La2FeAlO6 (P4/mmm) | DFT-LDA (remark: doubtful) | magnetization M 0.25 μB per atom
Ag4 Bi1 In1 (P-6m2), at 8 GPa | GGA-PBE | cell parameter a 4.820 Å | lattice parameter c 5.858 Å | crystallographic density D_x 10.64 g/cm3 | average nearest-neighbour interatomic distance 2.797 Å | average distance from the Ag site to its first coordination shell 2.992 Å
Al1 B1 In4 N6 (P3m1) | PET-OMAD-S (machine-learned potential) | formation enthalpy -0.14 eV/atom
YLuAl2O6 (I-42m) | PBE+SOC | mean atomic volume 10.2 Å³ per atom
MgZnO2 (Cm), +1.2% uniaxial strain along [010] | r²SCAN | strain energy per atom 0.612 meV per atom | uniaxial stress (tension positive) 1.430 GPa
Mo2 Sn1 Te8 W1, 2D sheet | rev-vdW-DF2 | near-Fermi-level density of states (DOS, window half-width ≈ 0.2 eV) 0.440 states/eV per atom
Se1 Zn1 (P63mc), in the ZnS lattice | GGA-PBEsol | elastic constant C33 186.7 GPa | elastic constant C44 17.89 GPa
Bi (P4/nmm), at 1.5 GPa | GGA-PBEsol (remark: doubtful: the cell may not be fully relaxed) | mean atomic volume 32.4 Å³ per atom [experiment: Bi (R-3m) at ambient pressure: volume 35.38 Å³/atom (diffraction)]
tetragonal ZrO2 | r²SCAN | formation enthalpy -3.78 eV/atom [experiment: ZrO2 (phase not stated): formation enthalpy -1097 kJ/mol (298 K)]
Au6 Ga1 Sb1 (Pmm2) | PET-OMAD-S (machine-learned potential) (remark: doubtful: it relaxed to a cell whose proportions differ from the given one's by over 8%) | mean atomic volume 17.8 Å³ per atom
Mg3CdHgSSe4 (Pm), +1.2% biaxial strain in the (001) plane | GGA-PBEsol | average electron effective mass 0.10 m_0
LiH2N (I-4), at 2 GPa | r²SCAN | reciprocal of the direction-averaged inverse hole effective mass 4.013 m_0
marshite (CuI) | r2SCAN+D3(BJ) | formation enthalpy -0.35 eV/atom [experiment: formation enthalpy -67.8 kJ/mol (marshite, 298 K)]
As1 Ga1 (P63/mmc) | MACE-MPA-0 (machine-learned potential) | mean atomic volume 19.5 Å³ per atom [experiment: As1 Ga1 (F-43m): volume 22.59 Å³/atom (diffraction)]
O6 Pb2 Sc1 Ta1 (Amm2) | vdW-DF | mean atomic volume 14.7 Å³ per atom
Mo1 S8 W3 (P-6m2) | GFN1-xTB (tight binding) (remark: doubtful: it relaxed to a cell whose proportions differ from the given one's by over 8%) | reciprocal of the direction-averaged inverse hole effective mass 0.703 m_0 | Hill-averaged shear modulus G_H 34.11 GPa | E_VRH 86.29 GPa | elastic constant C11 191.4 GPa | elastic constant C12 39.35 GPa
C5 Hf1 Nb4 (R-3m) | MACE-MPA-0 (machine-learned potential) | mean atomic volume 11.6 Å³ per atom
O3 W1 (Pm-3m), +3% [111] uniaxial strain, lateral dimensions fixed | GGA-PBE | strain energy per atom 12.44 meV per atom | uniaxial stress (tension positive) 9.384 GPa
Co2VSi6 (P-3m1) | GGA-PBE | crystallographic density D_x 4.548 g/cm3 | average nearest-neighbour interatomic distance 2.318 Å | cell parameter a 3.651 Å | lattice parameter c 10.67 Å | ⟨d⟩ from the V site to its 8 NNs 2.593 Å
Hg1 Te1 (P3221) | GW (G₀W₀@PBE) | computed direct band gap 0.840 eV [experiment: Hg1 Te1 (F-43m): band gap 0.0 eV (300 K)]
La2 P2 Te1 Zn1 (P-6m2) | HSE06@PBE | computed direct band gap 2.421 eV
LiCl (P63mc) | PET-MAD-S 1.6+D3(BJ) (machine-learned potential) (remark: without LO-TO splitting) | highest phonon wavenumber at q = 0 (without LO–TO splitting) 381 cm^-1 [experiment: LiCl (Fm-3m): highest zone-centre phonon 201 cm⁻¹ (film, far-infrared transmission)]
Cd1 O2 Zn1 (P3m1), under biaxial strain of +0.75% in the (0001) plane | r²SCAN | computed bandgap energy 0.38 eV
TiNbAlC (P-3m1), P-3m1 order with 0% unlike pairs | r²SCAN | near-Fermi-level density of states (DOS, window half-width ≈ 0.4 eV) 0.327 states/eV per atom